Simulation summary

r2SCAN predicts that Li2PtO2 (Immm) has a Debye temperature from elastic constants of 380.0 K.

r2SCAN predicts that orthorhombic KLaSn$_{2}$O$_{6}$ (Pmm2) has a Debye temperature from elastic constants of 539.6 K.

GFN1-xTB (tight binding) predicts that monoclinic In$_{2}$Ga$_{3}$P$_{5}$ (C2) has a Debye temperature from elastic constants of 334.1 K.

PBEsol gives hexagonal tungsten carbide (P6$_{3}$mc) a Debye temperature from elastic constants of 317.9 K. In the lab, WC (P-6m2) shows a Debye temperature of 617 K (from elastic constants, per gram-atom of alloy).

PBEsol predicts that tetragonal diindium pentatelluride (I4/m) has a Debye temperature from elastic constants of 160.3 K.

PBE predicts that trigonal GeSi$_{5}$ (P3m1) has a Debye temperature from elastic constants of 552.3 K.

PBE+D3(BJ) gives PtTe2 (P-3m1) a Debye temperature from elastic constants of 232.2 K.

PBEsol predicts that YGaN2 (R-3m) has a Debye temperature from elastic constants of 387.3 K.

PBE gives tetragonal HfZrN$_{2}$ (P4/mmm) (lattice parameters set to HfTiN$_{2}$ values) a Debye temperature from elastic constants of 629.5 K.

GFN1-xTB (tight binding) predicts that orthorhombic Ag$_{5}$Cl$_{3}$I$_{2}$ (Immm) has a Debye temperature from elastic constants of 157.0 K.

r2SCAN predicts that tetragonal Pb$_{2}$AlTaO$_{6}$ (P4/mmm) has a Debye temperature from elastic constants of 498.5 K.

PBEsol predicts that SbAlPAs (Pmm2) has a Debye temperature from elastic constants of 292.2 K.

PBEsol predicts that monoclinic SnSiN$_{2}$O (Cc) has a Debye temperature from elastic constants of 452.1 K.

PBEsol gives SbTaO4 (Pmn21) a Debye temperature from elastic constants of 356.8 K.

PBE gives ScYAl2O6 (P-3m1) a Debye temperature from elastic constants of 692.1 K.

PBE predicts that Ni (Fm-3m) has a Debye temperature from elastic constants of 495.0 K. In experiments on Ni (Fm-3m), the Debye temperature is 450 K (face-centered cubic, calorimetric, low-temperature specific heat).

PBEsol predicts that orthorhombic Pb$_{3}$SnTe$_{4}$ (Cmmm) has a Debye temperature from elastic constants of 194.9 K.

PBE+D3(BJ) gives rhombohedral zinc silicon nitride (R$\bar{3}$m) a Debye temperature from elastic constants of 814.1 K.

r2SCAN gives monoclinic YSc$_{2}$InN$_{4}$ (P2/m) a Debye temperature from elastic constants of 667.2 K.

PBEsol gives rhombohedral gallium(III) phosphide (R$\bar{3}$m) a Debye temperature from elastic constants of 422.3 K. Experimentally, GaP (sphalerite, F-43m) has a Debye temperature of 446 K.

PBEsol gives monoclinic Ge$_{7}$Sn (Cm) a Debye temperature from elastic constants of 314.4 K.

LDA predicts that tetragonal HfTaGe$_{2}$ (P4/mmm) has a Debye temperature from elastic constants of 304.4 K.

MACE-MPA-0 (machine-learned potential) gives Li2ZnSnS4 (I-42m) a Debye temperature from elastic constants of 302.9 K.

PBEsol gives tetragonal In$_{2}$AlP$_{3}$ (I$\bar{4}$m2) a Debye temperature from elastic constants of 342.6 K.